Compound, Symmetry, System, Theory, Remark, Result, experiment
V2PdCu, "P4/mmm, tetragonal", -, r²SCAN+SOC, -, DOS within ~0.2 eV of EF 1.005 states/eV per atom; average electron speed at the Fermi level 3.257 10⁵ m/s, -
CaMn2As2, P-3m1, -, MS2, not the ground state, DOS within ~0.2 eV of EF 0.390 states/eV per atom; spin polarisation near the Fermi level -38.93 %; largest on-site spin moment 4.274 μB, -
L10 CoPt, -, -, PBEsol, -, DOS within ~0.2 eV of EF 1.093 states/eV per atom; average electron speed at the Fermi level 3.960 10⁵ m/s; spin polarisation near the Fermi level -61.43 %; largest on-site spin moment 1.864 μB, "ordered moment 1.7 μB (for Co, on a powder)"
RuIrNiAl3, "P4mm, tetragonal", -, LDA+SOC, -, DOS within ~0.2 eV of EF 0.273 states/eV per atom, -
LaScSe2, "R-3m, rhombohedral", at the lattice parameters of YScSe2, r2SCAN, -, DOS within ~0.2 eV of EF 0.537 states/eV per atom; average electron speed at the Fermi level 6.088 10⁵ m/s; polarization-averaged intraband plasma energy 5.494 eV; Drude ħω_p (ab-plane component) 5.261 eV; intraband plasma frequency ωp (E ∥ c) 5.932 eV; ⟨ρλ⟩ (orientational average) 11.92 10⁻¹⁶ Ω m², -
FeNi4, "Immm, orthorhombic", biaxially strained by -1.5% in the (100) plane, PBEsol, -, DOS within ~0.2 eV of EF 1.170 states/eV per atom; spin polarisation near the Fermi level -71.54 %; largest on-site spin moment 2.632 μB; strain energy per atom 6.730 meV per atom; average in-plane stress (σxx + σyy)/2 (tensile > 0) -6.977 GPa, -
Mg2ScCu3, P4/mmm, -, HSE12, -, DOS within ~0.2 eV of EF 0.297 states/eV per atom, -
TiPtPd2, "P4/mmm, tetragonal", -, r²SCAN+rVV10, "doubtful: the average over energy may be far from the value at the Fermi level itself, and can even change the other way", DOS within ~0.2 eV of EF 0.338 states/eV per atom; average electron speed at the Fermi level 2.720 10⁵ m/s, -
LaPtGe2Si, I4mm, -, rev-vdW-DF2, -, DOS within ~0.2 eV of EF 0.280 states/eV per atom; G_VRH 43.01 GPa; Hill Young's modulus EH 112.9 GPa; elastic tensor component C11 149.8 GPa; elastic tensor component C12 79.00 GPa; elastic tensor component C13 73.95 GPa, -
HfSnS2Se2, Cm, -4.5% uniaxial strain along [001], rVV10, -, DOS within ~0.2 eV of EF 0.204 states/eV per atom; strain energy per atom 11.22 meV per atom; stress along the uniaxial loading direction (positive for tension) -3.258 GPa, -
PdSn2, Fm-3m, -1.5% uniaxial strain along [001], r2SCAN, -, DOS within ~0.2 eV of EF 0.356 states/eV per atom; average electron speed at the Fermi level 10.17 10⁵ m/s; strain energy per atom 0.717 meV per atom; stress along the uniaxial loading direction (positive for tension) -0.831 GPa, -
YNi2Si2, "I4/mmm, tetragonal", -, OFR2, -, DOS within ~0.2 eV of EF 0.609 states/eV per atom, -
Ti3HfC2N2, Cmmm, -, r²SCAN-L, -, DOS within ~0.2 eV of EF 0.334 states/eV per atom, -
BaMoRuAs2, I-4m2, -, optB86b-vdW, -, DOS within ~0.2 eV of EF 0.983 states/eV per atom, -
Ag2Al7, "P-31m, trigonal", -, AM05, doubtful, DOS within ~0.2 eV of EF 0.312 states/eV per atom, -
NbAu2, "I4/mmm, tetragonal", -, LDA, -, DOS within ~0.2 eV of EF 0.715 states/eV per atom; average electron speed at the Fermi level 3.485 10⁵ m/s, -
WNiCu2, "P4mm, tetragonal", -, LDA, -, DOS within ~0.2 eV of EF 0.588 states/eV per atom; average electron speed at the Fermi level 4.310 10⁵ m/s, -
TiZn2Si, P4/mmm, -1% biaxial strain in the (001) plane, r2SCAN, -, DOS within ~0.2 eV of EF 0.280 states/eV per atom; average electron speed at the Fermi level 6.599 10⁵ m/s; strain energy per atom 2.569 meV per atom; average in-plane stress (σxx + σyy)/2 (tensile > 0) -2.978 GPa, -
RhCu, "R-3m, rhombohedral", -, PBEsol, -, DOS within ~0.2 eV of EF 1.323 states/eV per atom; average electron speed at the Fermi level 3.513 10⁵ m/s; polarization-averaged intraband plasma energy 7.052 eV; Drude ħω_p (ab-plane component) 7.534 eV; intraband plasma frequency ωp (E ∥ c) 5.973 eV; ⟨ρλ⟩ (orientational average) 4.933 10⁻¹⁶ Ω m², -
ZnZr, "P-3m1, trigonal", at the lattice parameters of MgZr, HSE06, -, DOS within ~0.2 eV of EF 0.533 states/eV per atom; average electron speed at the Fermi level 3.876 10⁵ m/s, -
Ti3Si4, "I4/mmm, tetragonal", at the lattice parameters of W3Si4, optPBE-vdW, -, DOS within ~0.2 eV of EF 0.905 states/eV per atom, -
Ti4CoPd, "Cmmm, orthorhombic", -, r2SCAN, -, DOS within ~0.2 eV of EF 0.709 states/eV per atom, -
NbRuSi, "P-6m2, hexagonal", -, PBEsol, -, DOS within ~0.2 eV of EF 0.519 states/eV per atom; average electron speed at the Fermi level 5.425 10⁵ m/s; G_VRH 94.50 GPa; Hill Young's modulus EH 250.6 GPa; elastic tensor component C11 417.9 GPa; elastic tensor component C12 247.0 GPa, -
MgHfPd2, "Fm-3m, cubic", biaxially strained by +1% in the (111) plane, LDA, -, DOS within ~0.2 eV of EF 0.590 states/eV per atom; average electron speed at the Fermi level 5.996 10⁵ m/s, -
ScPdZn, Cmcm, -, HSE12, -, DOS within ~0.2 eV of EF 0.404 states/eV per atom, -
Heusler Co2MnGa, -, biaxially strained by +2% in the (111) plane, TPSS, -, DOS within ~0.2 eV of EF 0.616 states/eV per atom; average electron speed at the Fermi level 1.953 10⁵ m/s; spin polarisation near the Fermi level 60.95 %; largest on-site spin moment 2.741 μB, "unstrained Co2MnGa (L21, Fm-3m): ordered moment 3 μB (for Mn)"
Co4ZrTaSi4, "Cmmm, orthorhombic", biaxially strained by +0.8% in the (001) plane, HSE06, -, DOS within ~0.2 eV of EF 0.294 states/eV per atom; strain energy per atom 2.496 meV per atom; average in-plane stress (σxx + σyy)/2 (tensile > 0) 3.856 GPa, -
bcc K, -, biaxially strained by -1% in the (001) plane, optPBE-vdW, -, DOS within ~0.2 eV of EF 0.742 states/eV per atom; average electron speed at the Fermi level 8.255 10⁵ m/s; polarization-averaged intraband plasma energy 4.227 eV; Drude ħω_p (ab-plane component) 4.230 eV; intraband plasma frequency ωp (E ∥ c) 4.221 eV; ⟨ρλ⟩ (orientational average) 21.81 10⁻¹⁶ Ω m², "unstrained K (Im-3m): plasma energy 3.9 eV, plasma energy 3.84 eV (300 K, extrapolated from infrared, Drude fit from infrared); unstrained K (bcc, Im-3m): plasma energy 3.72 eV (optical)"
LaAgMgGa4, "P4/mmm, tetragonal", -, LDA (VWN), -, DOS within ~0.2 eV of EF 0.463 states/eV per atom, -
Sr2Ir3Cu, "R-3m, rhombohedral", -, LDA, -, DOS within ~0.2 eV of EF 1.014 states/eV per atom, -
CaPdLiZn, "R3m, rhombohedral", -, PBEsol, -, DOS within ~0.2 eV of EF 0.458 states/eV per atom; average electron speed at the Fermi level 6.205 10⁵ m/s; G_VRH 17.65 GPa; Hill Young's modulus EH 46.61 GPa; elastic tensor component C11 95.57 GPa; elastic tensor component C12 54.00 GPa, -
SrCu2Ge, "R-3m, rhombohedral", -, r2SCAN, -, DOS within ~0.2 eV of EF 0.294 states/eV per atom; average electron speed at the Fermi level 7.339 10⁵ m/s; polarization-averaged intraband plasma energy 4.998 eV; Drude ħω_p (ab-plane component) 5.655 eV; intraband plasma frequency ωp (E ∥ c) 3.315 eV; ⟨ρλ⟩ (orientational average) 16.81 10⁻¹⁶ Ω m², -